Computed values

| formula | symmetry | system | method | volume [Å³/atom] | expt. |
|---|---|---|---|---|---|
| LaY₂HfO | P4/mmm, tetragonal | - | DFT-PBEsol | 23 | - |
| MgAl₂SiO₆ | R-3, rhombohedral | - | DFT-r2SCAN | 9 | - |
| NbRu₂Mo₅ | I4/mmm, tetragonal | - | DFT-PBEsol | 15 | - |
| Hf₂SnS₄TeSe | Cm, monoclinic | - | rVV10 | 26 | - |
| Mn₂CoGa | F-43m, cubic | ε_biax = +1.6% in the (111) plane | DFT-r2SCAN | 13 | - |
| Al₆As₅Sb | P-4m2, tetragonal | pressure: 2 GPa | DFT-r2SCAN | 23 | - |
| Mg₄SnS₃Se₂ | Imm2, orthorhombic | - | DFT-r2SCAN | 20 | - |
| CsClF₆ | R-3, rhombohedral | ε_biax = -0.8% in the (0001) plane | SevenNet-l3i5 (machine-learned potential) | 19 | - |
| FeAl | Imma, orthorhombic | ε_biax = +3% in the (001) plane | DFT-PBEsol | 13 | unstrained FeAl (Pm-3m): volume 12.32 Å³/atom (diffraction) |
| V₄Pt | R-3m, rhombohedral | - | PET-OMat-S (machine-learned potential) | 14 | - |
| AuAlSnS4 | I-4 | - | SevenNet-l3i5 (machine-learned potential) | 24 | - |
| Hf₂GaBi₃ | P-4m2, tetragonal | - | DFT-PBEsol | 23 | - |
| MoWIrNi | Fmmm, orthorhombic | - | optPBE-vdW | 14 | - |
| Hf₂V₄CN₅ | P3m1, trigonal | - | DFT-PBEsol | 10 | - |
| LaRh₃Ga₂ | P6/mmm, hexagonal | - | r²SCAN+SOC | 17 | - |
| MnFeSn₂ | Fm-3m, cubic | - | DFT-HSE06 | 20 | - |